Simulation summary

* magnesium indium chloride Mg3In2Cl8 (space group P-3m1, no. 164): r2SCAN+rVV10 cell volume per atom 27.0 Å³ per atom
* Ba2La3As3S2 (space group I4/mmm): r2SCAN+rVV10 cell volume per atom 30.6 Å³ per atom
* intermetallic Ba4IrPb12 (space group Im-3m, no. 229): r2SCAN cell volume per atom 31.9 Å³ per atom
* intermetallic NaLa2Pd3 (space group Cmcm, no. 63): r2SCAN cell volume per atom 24.8 Å³ per atom
* LaB2C2 (space group P4/mbm, no. 127): r2SCAN+rVV10 cell volume per atom 11.5 Å³ per atom; vs experimental value: volume 11.55 Å³/atom (diffraction)
* niobium vanadium germanide Nb17V16Ge15 (space group Cm, no. 8): r2SCAN cell volume per atom 15.5 Å³ per atom
* ordered Hf0.5ZrTi0.5Si3Se (space group Amm2, no. 38): r2SCAN cell volume per atom 17.0 Å³ per atom
* VNi2Be (space group P63/mmc): PBEsol cell volume per atom 10.8 Å³ per atom